Simulation summary

Crystal	Symmetry	Case	Functional	Remark	Result	experimental value
trigonal Sn2AuNi2	P3m1	under 12 GPa	mBEEF	-	density of states N(E) averaged over approximately EF ± 0.2 eV 0.349 states/eV per atom	-
rhombohedral ordered Cd0.5Zn0.5Se	R3m	ε_biax = +1% in the (0001) plane	vdW-DF2	-	computed lowest direct band-gap energy E_dir 0.292 eV	unstrained Cd0.5Zn0.5Se (alloy, F-43m): band gap 2.1 eV (experimental value quoted from Adachi's 2009 compilation)
tetragonal Ni2SrAs2	I4/mmm	(100)-plane biaxial strain: +3%, cell clamped out of plane	optB88-vdW	without LO-TO splitting	highest optical phonon frequency at Γ 222 cm⁻¹	-
monoclinic HfCl2IBr	Pc	-	r²SCAN+D3(BJ)	doubtful	hole effective mass mh* harmonically averaged over directions 1.992 mₑ	-
Pb2CdSnS4	R-3m	-	HSE06	-	computed energy gap 0.81 eV	-
orthorhombic AlAg3	Imm2	-	PET-OMat-S (machine-learned potential)	without LO-TO splitting	highest optical phonon frequency at Γ 223 cm⁻¹	-
hexagonal AlAgO2	P63/mmc	-	G0W0+BSE	-	index of refraction n at a wavelength of 589 nm accounting for electron-hole attraction 2.338	-
rhombohedral Ti2FeLiO6	R3	-	MACE-MPA-0 (machine-learned potential)	not the ground state	GH 61.50 GPa; Young's modulus (Voigt–Reuss–Hill average) 160.2 GPa; C11 247.0 GPa; C12 106.2 GPa; C13 69.06 GPa; C33 236.0 GPa	-
Ba2NiCuAs2	P-6m2	-	PET-OMat-S (machine-learned potential)	-	E_form -0.71 eV per atom	-
rhombohedral In4ZnP4Se	R3m	-	WC	-	computed energy gap 0.60 eV	-
rhombohedral SnAl2CaO6	R3	-	r²SCAN	-	GH 101.6 GPa; Young's modulus (Voigt–Reuss–Hill average) 255.7 GPa; C11 371.8 GPa; C12 150.0 GPa; C13 78.09 GPa	-
tetragonal AgPtZr	I4mm	-	HISS	-	volume per atom 18.0 A^3/atom	-